We ran GGA-PBEsol on a WMo(010) slab (No. 65) (film 9.0 angstroms in thickness) and found that its electronic DOS in a window of about ±0.2 eV centered on the Fermi energy is 0.798 states/eV per atom. When ZrMoN$_{2}$ (No. 187) is calculated with DFT-LDA, the electronic DOS in a window of about ±0.2 eV centered on the Fermi energy is 0.538 states/eV per atom and the average Fermi velocity is 2.582 10⁵ m/s. When α-MoSi2 (I4/mmm) is calculated with LDA (VWN), the electronic DOS in a window of about ±0.2 eV centered on the Fermi energy is 0.088 states/eV per atom. We ran GGA-PBE on a SrAgCoAs$_{2}$(100) slab (No. 129) (film 6.5 angstroms in thickness) and found that its electronic DOS in a window of about ±0.2 eV centered on the Fermi energy is 0.599 states/eV per atom. When a FeSi-type AuBe(001) slab (film 11.6 angstroms in thickness) is calculated with GGA-PBEsol, the electronic DOS in a window of about ±0.2 eV centered on the Fermi energy is 0.216 states/eV per atom. We ran DFT-LDA on an atomically thin sheet of CuZnAsBr (No. 160) (N = 4 layers) and found that its electronic DOS in a window of about ±0.2 eV centered on the Fermi energy is 0.251 states/eV per atom. When the (010) surface of IrTe2 (C2/m) (6.0 Å film) is calculated with GGA-PBE, the electronic DOS in a window of about ±0.2 eV centered on the Fermi energy is 0.579 states/eV per atom. We ran GGA-PBE on the (101) surface of Ni2B (I4/mcm) (4.8 Å film) (remark: doubtful) and found that its electronic DOS in a window of about ±0.2 eV centered on the Fermi energy is 0.538 states/eV per atom. We ran GGA-PBE on a MnNi$_{2}$Ge$_{2}$(001) slab (No. 63) (film 14.9 angstroms in thickness) and found that its electronic DOS in a window of about ±0.2 eV centered on the Fermi energy is 0.568 states/eV per atom, its spin polarization near the Fermi level is 1.44 % and its maximum atom-resolved spin moment is 3.297 Bohr magnetons. We ran GGA-PBE on an AuCuSb$_{2}$(10$\bar{1}$0) slab (No. 164) (film 15.1 angstroms in thickness) and found that its electronic DOS in a window of about ±0.2 eV centered on the Fermi energy is 0.334 states/eV per atom. When a Ti$_{4}$VCN$_{4}$(001) slab (No. 71) (film 14.9 angstroms in thickness) is calculated with GGA-PBEsol, the electronic DOS in a window of about ±0.2 eV centered on the Fermi energy is 0.399 states/eV per atom. When neodymium hexaboride (No. 221) is calculated with r²SCAN, the electronic DOS in a window of about ±0.2 eV centered on the Fermi energy is 0.440 states/eV per atom, the spin polarization near the Fermi level is 82.51 % and the maximum atom-resolved spin moment is 3.237 Bohr magnetons. When it is measured, the ordered moment is 1.74 μB (for Nd, roughly). When Cs$_{2}$GeCS (No. 187) is calculated with PBE+D3(BJ) (remark: doubtful), the electronic DOS in a window of about ±0.2 eV centered on the Fermi energy is 0.584 states/eV per atom. When the (100) surface of WMoN2 (Imm2) (5.7 Å film) is calculated with GGA-PBEsol (remark: doubtful), the electronic DOS in a window of about ±0.2 eV centered on the Fermi energy is 0.363 states/eV per atom. When a film with its surfaces parallel to the (110) planes of titanium mononitride (ca. 8 Å thick) is calculated with PBE+rVV10L, the electronic DOS in a window of about ±0.2 eV centered on the Fermi energy is 0.518 states/eV per atom. We ran GGA-PBEsol on a film with its surfaces parallel to the (010) planes of nickel monosilicide (~8 Å thick, outermost Ni replaced by Pd) and found that its electronic DOS in a window of about ±0.2 eV centered on the Fermi energy is 0.247 states/eV per atom. When a Cr$_{3}$Te$_{4}$(110) slab (No. 12) (film 7.5 angstroms in thickness) is calculated with GGA-PBEsol, the electronic DOS in a window of about ±0.2 eV centered on the Fermi energy is 0.378 states/eV per atom, the spin polarization near the Fermi level is 99.69 % and the maximum atom-resolved spin moment is 3.229 Bohr magnetons. We ran revPBE on a Fe$_{4}$Ni(001) slab (No. 139) (film 21.3 angstroms in thickness) and found that its electronic DOS in a window of about ±0.2 eV centered on the Fermi energy is 0.941 states/eV per atom, its spin polarization near the Fermi level is -66.18 % and its maximum atom-resolved spin moment is 3.039 Bohr magnetons. When a B1 indium(III) nitride(110) slab (film 8.3 angstroms in thickness) is calculated with DFT-LDA, the electronic DOS in a window of about ±0.2 eV centered on the Fermi energy is 0.279 states/eV per atom. We ran GGA-PBE on Re2N (P63/mmc) and found that its electronic DOS in a window of about ±0.2 eV centered on the Fermi energy is 0.361 states/eV per atom. When a MnP-type palladium monogermanide(001) slab (film 12.7 angstroms in thickness) is calculated with GGA-PBE, the electronic DOS in a window of about ±0.2 eV centered on the Fermi energy is 0.488 states/eV per atom. When a rock-salt lanthanum monosulfide(001) slab (No. 225) (film 5.8 angstroms in thickness) is calculated with PBEsol+D3(BJ), the electronic DOS in a window of about ±0.2 eV centered on the Fermi energy is 0.422 states/eV per atom. When a γ-TiCu(100) slab (No. 129) (film 7.8 angstroms in thickness) is calculated with GGA-PBE, the electronic DOS in a window of about ±0.2 eV centered on the Fermi energy is 0.993 states/eV per atom. When a rock-salt tantalum monocarbide(110) slab (No. 225) (film 12.6 angstroms in thickness) is calculated with r2SCAN+rVV10, the electronic DOS in a window of about ±0.2 eV centered on the Fermi energy is 0.369 states/eV per atom. When ZnSnBi$_{2}$ (No. 160) is calculated with GGA-PBEsol, the electronic DOS in a window of about ±0.2 eV centered on the Fermi energy is 0.160 states/eV per atom and the average Fermi velocity is 6.172 10⁵ m/s. We ran GGA-PBEsol on the (11-20) surface of NiAuSn2 (P-3m1) (10.4 Å film) and found that its electronic DOS in a window of about ±0.2 eV centered on the Fermi energy is 0.608 states/eV per atom. We ran GGA-PBEsol on an atomically thin sheet of hafnium ditelluride (No. 164) (N = 4 layers) and found that its electronic DOS in a window of about ±0.2 eV centered on the Fermi energy is 0.248 states/eV per atom. We ran r2SCAN+D4 on an Au$_{3}$CuIn$_{2}$(110) slab (No. 99) (film 5.0 angstroms in thickness) (remark: doubtful) and found that its electronic DOS in a window of about ±0.2 eV centered on the Fermi energy is 0.337 states/eV per atom. We ran GGA-PBEsol on CoB (Cmcm) and found that its electronic DOS in a window of about ±0.2 eV centered on the Fermi energy is 0.348 states/eV per atom and its average Fermi velocity is 3.246 10⁵ m/s. When the (11-20) surface of PdNiBi2 (P-3m1) (8.4 Å film) is calculated with GGA-PBE, the electronic DOS in a window of about ±0.2 eV centered on the Fermi energy is 0.592 states/eV per atom. We ran DFT-LDA on CoFe (No. 74) and found that its electronic DOS in a window of about ±0.2 eV centered on the Fermi energy is 0.776 states/eV per atom, its average Fermi velocity is 3.424 10⁵ m/s, its spin polarization near the Fermi level is -59.99 % and its maximum atom-resolved spin moment is 2.618 Bohr magnetons. As measured, CoFe (CuZn type, Pm-3m) has an ordered moment of 3 μB (for Fe, ordered state). When the (110) surface of Ti (Fm-3m) (18.6 Å film) is calculated with GGA-PBEsol, the electronic DOS in a window of about ±0.2 eV centered on the Fermi energy is 1.635 states/eV per atom.